We ran DFT (r2SCAN) on rhombohedral scandium magnesium nitride (Sc3Mg7N2) [R-3m, no. 166] and found that its density ρ is 2.41 g/cm^3, its formation energy ΔEcp relative to the most competing phases is 5 meV/atom, its crystal binding energy relative to isolated atoms is 3.54 eV per atom and its electronic density of states at the Fermi level N(EF) is 0.40 per eV per atom.
We ran r2SCAN+rVV10 on orthorhombic lanthanum bismuth oxide (La2BiO2) [Cmce, no. 64] and found that its mean sound velocity (Debye average) is 2.35 km/s, its max. P-wave velocity VP over all directions is 4.20 km/s, its minimum acoustic velocity v_min over all propagation directions is 1.71 km/s, its polycrystalline acoustic impedance is 27.5 MRayl and its amorphous limit of the lattice thermal conductivity at 300 K from the Cahill model is 0.52 W/(m·K).
When Ba2LaCu3O7 [Pmmm] is calculated with DFT (r2SCAN), the Ep,mid/Ep,max of the three principal plasma energies is 0.52, the solar absorptance αs (flat surface) is 72 %, the visible light transmittance of a film 10 nm thick is 68 %, the plasmonic FOM (−Re ε/Im ε) at 633 nm is 0.00, the optical reflectivity at a wavelength of 633 nm is 21 % and the ΔR between polarizations at 633 nm is 12 points.
We ran DFT (r2SCAN) on tetragonal gadolinium gold oxide (GdAu3O6) [I4_1/a, no. 88] and found that its formation energy is -1.1 eV per atom.
When the (021) face of orthorhombic Ta10Ga5GeC2 [Pmma, no. 51] is calculated with DFT (r2SCAN), the surface formation energy is 2.5 J/m^2.
When orthorhombic Fe2Pd6Cu intermetallic [Fmmm, no. 69] is calculated with DFT (r2SCAN), the maximum on-site magnetic moment is 3.50 μ_B, the magnetization is 0.79 T, the absolute value of the spin polarization at EF is 57 % and the energy of the lowest non-ferromagnetic order relative to the ferromagnetic state is 25 meV per magnetic atom.
We ran DFT (r2SCAN) on cubic lithium titanium nitride (LiTi3N4) [Pm-3m, no. 221] and found that its formation energy is -1.7 eV per atom.
We ran time-dependent r2SCAN on hexagonal ruthenium osmium boride (RuOsB4) [P-6m2, no. 187] and found that its energy of the dominant peak in the electron energy-loss spectrum from time-dependent DFT is 27.6 eV.
We ran r2SCAN+rVV10, at 300 K with vibrations on cubic ordered CdTe0.75Se0.25 [P-43m, no. 215] and found that its V(300 K) from r2SCAN with phonon contributions is 33.13 Å³ per atom.
We ran DFT (r2SCAN) on tetragonal Mn2Fe3Rh3 intermetallic [P-4m2, no. 115] and found that its total magnetic moment per atom is 2.4 Bohr magnetons per atom.
When triclinic indium vanadium oxide (InV7O18) [P-1, no. 2] (temperature: 300) is calculated with Boltzmann equation in the hybrid HSE06, the mean relative phonon linewidth at 300 K (BTE, HSE06) is 11.17 %.
We ran DFT (r2SCAN) on CuZn2AlSe4 [I-42m] and found that its formation energy is -0.8 eV per atom.
We ran DFT (r2SCAN) on the (110) face of tetragonal Ta2SiO6 [P4_2/mnm, no. 136] and found that its surface formation energy is 1.4 J/m^2.
We ran r2SCAN, quasi-harmonic to first order on alpha-yttrium pyrosilicate and found that its αV/3 at 300 K (r2SCAN) is 5.6 ×10⁻⁶ K⁻¹, its mean αL (r²SCAN, 300–1000 K) is 6.9 ×10⁻⁶ K⁻¹, its mode-averaged Grüneisen parameter at 300 K calculated with the r²SCAN functional is 0.94 and its (∂P/∂T)_V at 300 K (r2SCAN) is 2.21 MPa/K. As measured, Y2Si2O7 (C2/m) has a linear thermal expansion coefficient of 4 10⁻⁶/K (powder, 293.15 to 1473.15 K, high-temperature X-ray diffraction).
When tetragonal BeAl2GeN4 [I-42m, no. 121] is calculated with DFT (r2SCAN), the shear modulus G is 137 GPa and the Young's modulus (Y) is 337 GPa.
When monoclinic BiBO3 (bismuth orthoborate) [Cc, no. 9] is calculated with DFT (r2SCAN), the formation energy ΔEcp relative to the most competing phases is 4 meV/atom.
We ran r2SCAN+rVV10 on TlYO2 [R-3m] and found that its density ρ is 8.10 g/cm^3, its formation energy ΔEcp relative to the most competing phases is 91 meV/atom and its crystal binding energy relative to isolated atoms is 5.70 eV per atom.
When rhombohedral Fe3Ga2 intermetallic [R-3m, no. 166] is calculated with DFT (r2SCAN), the formation energy is -0.1 eV per atom.
We ran r2SCAN with the coupling to phonons on Ti4Al2CO [P-3m1] and found that its r2SCAN electronic specific heat coefficient γ, including any spin-orbit correction is 9.96 mJ/(mol K²).
We ran DFT (r2SCAN) on tetragonal LiAg11Au4 intermetallic [I4/mmm, no. 139] and found that its formation energy is -0.1 eV per atom.
We ran DFT (r2SCAN) on trigonal Mg4B7F [P-3m1, no. 164] and found that its ω_log (r2SCAN) is 60.0 meV, its λL (clean limit, r2SCAN) is 54 nm, its ξ_clean (r²SCAN) is 39 nm, its superconducting gap variation over the Fermi surface (r2SCAN) is 171 % and its r2SCAN product λ⟨ω²⟩ of EPC constant and mean square phonon frequency is 2876 meV².
When the (001) face of orthorhombic LiScAu intermetallic [Cmcm, no. 63] is calculated with r2SCAN+rVV10, the surface formation energy is 1.2 J/m^2.
When TiTa2O6 [P42/mnm] (no spin) is calculated with r2SCAN+U, the formation energy is -3.1 eV per atom.
We ran DFT (r2SCAN) on the (001) face of tetragonal Au2Be intermetallic [I4/mmm, no. 139] and found that its surface formation energy is 0.8 J/m^2.